DFT results

## ZnIrCa₄ (No. 15)
DFT (r2SCAN) results
bulk modulus B0: 30 GPa

## RuWV₄ (No. 123)
DFT (r2SCAN) results
bulk modulus B0: 243 GPa

## Cu₂Pd₃Zr₂ (No. 12)
DFT (r2SCAN) results
bulk modulus B0: 159 GPa

## zircon-type VLuO₄ (No. 141)
DFT (r2SCAN) results
bulk modulus B0: 151 GPa
lab value: bulk modulus = 147 GPa (powder, high-pressure X-ray diffraction in methanol-ethanol)

## GaLa₄Si₃ (No. 25)
DFT (r2SCAN) results
bulk modulus B0: 64 GPa

## BaIrGa2 (P63/mmc)
DFT (r2SCAN) results
bulk modulus B0: 75 GPa

## GaPtS (No. 4)
DFT (r2SCAN) results
bulk modulus B0: 127 GPa

## BiAgO₂ (No. 12)
DFT (r2SCAN) results
bulk modulus B0: 47 GPa